DFT (PBEsol) predicts that SiGe [P6_3mc] has a volume of 21.2 Å³ per atom.
DFT (PBEsol) predicts that HfZrMoCu [F-43m] has a volume of 17.2 Å³ per atom.
HSEsol gives MnLi5 [Cmmm] (remark: not the ground state; doubtful: it relaxed to a cell whose proportions differ from the given one's by over 8%) a volume of 19.3 Å³ per atom.
In experiments on unstrained TiPt (Pm-3m), the volume is 16.26 Å³/atom (diffraction). r2SCAN+SOC predicts that B19 TiPt [Pmma] ((001)-plane biaxial strain: -2%) has a volume of 15.0 Å³ per atom.
DFT (r2SCAN) predicts that stannite Cu2ZnGeS4 [I-42m] has a volume of 18.5 Å³ per atom.
DFT (r2SCAN) predicts that KBaRu2O6 [Pmmm] (remark: doubtful) has a volume of 12.5 Å³ per atom.
DFT-LDA predicts that IrNiCu4 [P4/mmm] has a volume of 11.4 Å³ per atom.
Experiment gives LuAsO4 (I41/amd) a volume of 12.53 Å³/atom (diffraction). optB88-vdW predicts that LuAsO4 [I4_1/a] has a volume of 11.5 Å³ per atom.